crystal; space group; functional; cell volume per atom [Å³ per atom]; experiment
HfTi5N6; C2/m; r²SCAN+rVV10; 9.8; -
Fe4Al3; I4/mmm; DFT-r2SCAN; 12.5; -
litharge (plumbous oxide); -; r²SCAN+rVV10; 19.9; volume = 19.88 Å³/atom (300 K, diffraction)
CuC₆N₄H₆; P2₁/c, no. 14; r²SCAN+rVV10; 10.0; volume = 10.61 Å³/atom (123 K, diffraction)
LaBiOS2; P4/nmm; optB86b-vdW; 22.7; -
Hg₂SiO₄; Pbcn, no. 60; r²SCAN+D4; 14.7; -
LiCrGeO₄; P4₃22, no. 95; r²SCAN+U+rVV10; 9.8; -
K₃I₂Br; P3̄m1, no. 164; r²SCAN+rVV10; 40.2; -
ordered Cd₀.₅Zn₀.₅S; I4̄2d, no. 122; DFT-r2SCAN; 22.3; -
CsNb₃O₈; P2₁/m, no. 11; DFT-r2SCAN; 16.7; -
ZrPt5Si; P4/mmm; DFT-r2SCAN; 15.9; -
Ba₁₆YZr₇O₃₂; P4/mmm, no. 123; DFT-r2SCAN; 17.1; -
Zn₁₆Nb₇AsN₂₄; Pm, no. 6; r²SCANh; 12.4; -
YCr(BO₃)₂; R3̄, no. 148; r²SCAN+rVV10; 10.1; -
FeCuAl; P4/nmm, no. 129; r²SCAN+rVV10; 12.2; -
GdCrTeO₆; P3̄1c, no. 163; DFT-r2SCAN; 12.5; -
Sc2Zr5O13; P-1; DFT-r2SCAN; 11.5; -
ordered KTe₀.₅S₁.₅; P2₁/c, no. 14; r²SCAN+rVV10; 30.8; volume = 31.75 Å³/atom (293 K, diffraction)
La₂₇Ir₁₇Zn; P1, no. 1; DFT-r2SCAN; 26.9; -
Mn₅FeCo₆; Cmmm, no. 65; DFT-r2SCAN; 11.5; -
MnCoGa; P4/nmm, no. 129; DFT-r2SCAN; 12.5; -
Y₂PtSi; Amm2, no. 38; DFT-r2SCAN; 22.3; -
Ca₄₈Ge₇MoO₆₄; Fm3̄m, no. 225; DFT-r2SCAN; 13.9; -
Cu₃Se₂; P4̄2₁m, no. 113; r²SCAN+rVV10; 17.1; volume = 17.54 Å³/atom (diffraction)
MnPd₅S; P4/mmm, no. 123; r²SCAN+rVV10; 15.0; -
Li₂RhGa; F4̄3m, no. 216; DFT-r2SCAN; 13.1; volume = 13.72 Å³/atom (diffraction)
Mn₄FeGa; Cmmm, no. 65; DFT-r2SCAN; 13.6; -
ordered In₀.₁₂₅Ga₀.₈₇₅N; Cm, no. 8; r²SCAN+rVV10; 11.8; -
Bi₃Nb₁₂BO₃₆; Cm, no. 8; r²SCANh; 13.1; -
Zn₆VO₄(PO₄)₃; P1, no. 1; DFT-HSE06; 13.6; -
ordered Ba₀.₂₅Sr₀.₇₅TiO₃; P4/mmm, no. 123; DFT-HSE06; 12.0; -
ordered As₂Te₁.₅Se₁.₅; Cm, no. 8; r²SCAN+rVV10; 26.0; -